First-principles data

PBE predicts that cubic Laves phase Co2Ti has a mean atomic volume of 12 Å³/atom. As measured, it has a volume of 12.55 Å³/atom (diffraction).
r2SCAN gives GaNi5Ca3 (space group P-1) (remark: metallic, and in good metals electrons carry most of the heat) an average sound velocity vm of 3.07 km s⁻¹, a fastest elastic wave speed in any crystal direction of 5.38 km s⁻¹, a minimum sound velocity over all directions of 2.42 km s⁻¹, a polycrystalline specific acoustic impedance ρv_L of 29.5 MRayl and a κ_min (Cahill, 300 K) of 0.86 W/mK.
r2SCAN predicts that ordered Rb0.5Li2.5Sb (space group R-3m) has a shear modulus of elasticity of 18.1 GPa and a modulus of elasticity of 43 GPa.
HSE06 predicts that Cu2RaS2 (space group I4/mmm) has a calculated smallest valence-to-conduction band separation at the same k-point of 1.67 eV.
HSE06 gives AlBaGeH (space group Cc) a calculated bandgap energy of 0.9 eV.
PBE predicts that Ta2HfLaN5 (space group Cmcm) has a mean atomic volume of 13 Å³/atom.
r2SCAN+rVV10 predicts that gold(III) fluoride (AuF3) (space group C2/c) has a magnetic moment of 0.0 Bohr magnetons per atom.
PBE gives lithium zinc silicate (Li2ZnSiO4) (space group Pc) a magnetic moment of 0.0 Bohr magnetons per atom.